Ca2AlTaO6 [Fm-3m]
functional: r2SCAN
theoretical Eg: 4.09 eV

hexagonal Mn6BSi2 [#189], without spin polarization
functional: PBEsol
V/N: 10.1 Å³/atom

monoclinic Pb4ZnTe5 [#12]
functional: GFN1-xTB (tight binding)
V/N: 29.1 Å³/atom

tetragonal Ti2Ag3 [#139], at a pressure of 5 GPa
functional: PBEsol+DMFT
largest long-lived d-shell local moment in the paramagnetic state: 0.601 μ_B
largest instantaneous d-shell magnetic moment: 1.774 μ_B
mass enhancement m*/m: 1.565

Pd2Bi [Cmc21]
functional: PBEsol
softest optical mode frequency at q = 0 (negative if unstable): 39.56 1/cm

InGaSe2 [Fd-3m]
functional: HSE06
theoretical Eg: 0.00 eV

trigonal Ba4TaNbO9 [#158]
functional: MACE-MPA-0 (machine-learned potential)
softest optical mode frequency at q = 0 (negative if unstable): 32.09 1/cm

ScNi4Zn [F-43m]
functional: PBEsol
V/N: 12.3 Å³/atom

Zr3Nb2Se10 [C2/m]
functional: r2SCAN+D3(BJ)
ΔHf: -1.30 eV atom⁻¹

double perovskite Ba2CdWO6 [Fm-3m]
functional: LDA+U
V/N: 14.1 Å³/atom

tetragonal CuCr2S4 [#141], under biaxial strain of -1% in the (001) plane
functional: SevenNet-0 (machine-learned potential)
V/N: 16.9 Å³/atom
expt.: unstrained CuCr2S4 (Fd-3m): volume 16.86 Å³/atom (diffraction)

monoclinic Mg2ZnO3 [#11]
functional: r2SCAN+rVV10
hole effective mass (harmonic mean over directions): 1.375 m_e

tetragonal Hf5Fe4Al [#123]
functional: LDA
net magnetic moment μ: 0.04 μB/atom

tetragonal VCu [#123], constrained to the VRh lattice
functional: PBEsol
theoretical Eg: 0.00 eV

hexagonal NbSe [#187]
functional: HSE06
average DOS within approximately ±0.2 eV of the Fermi level: 0.538 states/eV per atom
⟨vF⟩: 6.443 10⁵ m/s

monoclinic MgCd2Cl6 [#12]
functional: r2SCAN
mean electronic dielectric constant ε∞: 3.103
zero-frequency electronic refractive index (directional average): 1.762

Sb2O3 [P-421c]
functional: r2SCAN
mass density: 5.599 g/cm^3
mean distance to the closest neighbouring atom: 1.994 angstrom
lattice constant a: 7.974 angstrom
cell parameter along the c axis: 5.438 angstrom
mean distance d_avg of the 5 nearest atoms from the Sb site: 2.305 angstrom
expt.: Sb2O3 (valentinite, Pccn): density 5.7 g/cm³

rhombohedral MgSc2SiSe6 [#148]
functional: SevenNet-0 (machine-learned potential)
remark: without LO-TO splitting
highest phonon wavenumber at q = 0 (without LO–TO splitting): 294 1/cm

rhombohedral NiCr2TiSe6 [#146]
functional: r2SCAN
net magnetic moment μ: 0.40 μB/atom

ikunolite (Bi4S3)
functional: LDA
ΔHf: -0.36 eV atom⁻¹

monoclinic Be4Mg2SeTe5 [#8]
functional: PBEsol
theoretical Eg: 2.00 eV

tetragonal CoPd3Ge2Si2 [#99]
functional: r2SCAN
remark: doubtful: the average over energy may be far from the value at the Fermi level itself, and can even change the other way
average DOS within approximately ±0.2 eV of the Fermi level: 0.216 states/eV per atom

tetragonal PdAuCu2In8 [#139]
functional: optB86b-vdW
remark: doubtful: it includes the strain energy of another functional's geometry
ΔHf: -0.14 eV atom⁻¹

orthorhombic AuTl [#62]
functional: PBEsol
V/N: 22.9 Å³/atom